Calculated properties

Q: What does GGA-PBEsol give for Sc$_{2}$B$_{3}$N$_{5}$ in Imm2?
A: The K$_{0}$ is 260 GPa.

Task: estimate the r²SCAN result for CsCaLaBr6 in P312.
Answer: minimum optical phonon frequency ω$_{min}$ at the Γ point (imaginary modes negative) 20.12 1/cm, one-third of the trace of the high-frequency dielectric tensor 2.631, n$_{∞}$ (orientational average) 1.622 and optical birefringence (extraordinary minus ordinary) -0.067

Q: What does GGA-PBEsol give for TiNiCuAl in F-43m (-1% biaxial strain in the (001) plane) (remark: without LO-TO splitting)?
A: The ω$_{max}$(Γ) is 321 1/cm.

Q: What does HSE give for AlBP$_{2}$ in P3m1 (2.5 GPa)?
A: The theoretical lowest direct bandgap is 2.220 eV.

Task: estimate the r²SCAN result for Lu2Cl3I3 in P-6.
Answer: K$_{0}$ 10 GPa

Task: estimate the r²SCAN result for NbTiC$_{2}$ in Pmmn.
Answer: electronic density of states near the Fermi level (within about 0.2 eV) 0.298 states/eV per atom

Q: What does SCAN+rVV10 give for MnAg$_{2}$AuS$_{4}$ in I$\bar{4}$2m?
A: The net magnetization is 0.26 μB/atom.

Task: estimate the LDA+U result for MgZnHgCl$_{6}$ in Cm.
Answer: G$_{H}$ 10.35 GPa, Hill-averaged Young's modulus 27.30 GPa, ω$_{max}$(Γ) of the simulation cell 321.1 1/cm and VRH Poisson's ratio 0.319

Q: What does r2SCAN+D3(BJ) give for 1T-tin(IV) sulfide?
A: The minimum optical phonon frequency ω$_{min}$ at the Γ point (imaginary modes negative) is 209.0 1/cm, the directionally averaged lattice thermal conductivity κ$_{L}$ at 300 K is 11.80 W/(m·K), the κ$_{L}$ (⊥ c, 300 K) is 16.44 W/(m·K), the phonon thermal conductivity along the c-axis at 300 K is 2.531 W/(m·K) and the average lattice thermal conductivity of the isotopically pure crystal at 300 K is 12.06 W/(m·K).
In the lab, SnS2 (P-3m1) shows a thermal conductivity of 3.45 W/(m K) (nanostructure, 16 nm, in the basal plane, 295 K, microfabricated thermoelectric measurement platform).

Task: estimate the MACE-MPA-0 (machine-learned potential) result for MgCu$_{5}$ in Cmmm.
Answer: minimum optical phonon frequency ω$_{min}$ at the Γ point (imaginary modes negative) 126.5 1/cm

Q: What does HSE give for ZnGa$_{2}$SnN$_{4}$ in Pmm2?
A: The theoretical lowest direct bandgap is 1.128 eV.

Task: estimate the GFN1-xTB (tight binding) result for In$_{2}$Al$_{3}$P$_{4}$As in R3m (remark: without LO-TO splitting).
Answer: ω$_{max}$(Γ) 397 1/cm

Q: What does AM05 give for wolframite-type gallium niobate?
A: The electron effective mass m* is 1.08 m₀.

Task: estimate the SOGGA result for polonium dioxide in Fm$\bar{3}$m (ε$_{biax}$ = +1% in the (001) plane) (remark: without LO-TO splitting).
Answer: ω$_{max}$(Γ) 459 1/cm

Q: What does HISS give for CuHg$_{2}$GaSe$_{4}$ in I$\bar{4}$?
A: The volume per atom is 25.0 A^3/atom.

Q: What does MACE-MPA-0 (machine-learned potential) give for cubic copper(I) nitride?
A: The volume per atom is 13.9 A^3/atom.
When Cu3N (Pm-3m) is measured, the volume is 13.87 Å³/atom (diffraction).